wurtz-stannite Cu$_{2}$CdSiSe$_{4}$, uniaxially strained by +3% along [010]
functional: GGA-PBEsol
wavenumber of the lowest-lying optical phonon at the Brillouin zone centre (negative if imaginary): 39.55 cm-1

BaMgZrSe$_{4}$ (No. 125), under biaxial strain of +0.8% in the (001) plane
functional: GGA-PBEsol
wavenumber of the lowest-lying optical phonon at the Brillouin zone centre (negative if imaginary): 33.37 cm-1
average electronic part of the relative permittivity: 5.394
static refractive index n(0) averaged over directions: 2.322
n$_{e}$ − n$_{o}$: -0.083

3R-WSe2 (R3m), +1% biaxial strain in the (0001) plane
functional: r2SCAN+D3(BJ)
strain energy: 2.917 meV/atom
avg. in-plane stress (+ = tension): 2.309 GPa

TaNi$_{2}$P$_{2}$ (No. 164)
functional: MACE-MPA-0 (machine-learned potential)
B$_{0}$: 156 GPa

CuAu-ordered copper indium telluride
functional: PET-OMAD-S (machine-learned potential)
volume: 29.8 Å³/atom
lab value: CuInTe2 (I-42d): volume = 29.33 Å³/atom (diffraction)

KInO$_{2}$ (No. 194)
functional: DFT-LDA
remark: doubtful
direction-averaged hole mass m$_{h}$ (harmonic mean): 1.685 m_0

cubic magnesium silicide, under +4.5% shear between [001] and [110]
functional: CHGNet 0.3.0 (machine-learned potential)
strain energy: 0.914 meV/atom
stress in shear: 0.354 GPa

CuGaSeTe (No. 24)
functional: PET-OMAD-S (machine-learned potential)
ΔE$_{f}$: -0.32 eV per atom

kesterite copper zinc germanium selenide, with the lattice vectors of Cu$_{2}$ZnSnSe$_{4}$
functional: r²SCAN
mean nearest-neighbor separation: 2.456 Å
average nearest-neighbor distance at the 4-coordinate Ge site: 2.451 Å

Li2O (Fm-3m), +0.5% uniaxial strain along [001]
functional: GGA-PBEsol
calculated E$_{g}$: 4.84 eV
lab value: unstrained Li2O (Fm-3m): optical gap = 6.6 eV (optical absorption)

Mg$_{4}$Sc$_{4}$ZnNi (No. 65)
functional: DFT-LDA
ΔE$_{f}$: -0.18 eV per atom

MnP-type platinum monogermanide (No. 62)
functional: r2SCAN+SOC
volume: 16.4 Å³/atom
lab value: volume = 16.14 Å³/atom (diffraction)

AgBC$_{4}$N$_{4}$ (silver tetracyanoborate) (No. 215)
functional: PET-OMAD-S (machine-learned potential)
volume: 18.4 Å³/atom

Zn$_{4}$SSe$_{2}$Te (No. 160)
functional: PBEsol+D3(BJ)
volume: 22.8 Å³/atom

Ge (P43212), +3% biaxial strain in the (001) plane
functional: N12-SX
calculated direct gap E$_{g}$,dir: 0.565 eV

Ba$_{4}$Pt$_{2}$ZnCuSb$_{4}$ (No. 44), uniaxial ε_[001] = -3%, ε$_{⊥}$ = 0
functional: PET-OMat-S (machine-learned potential)
remark: without LO-TO splitting
top zone-centre optical mode: 191 cm-1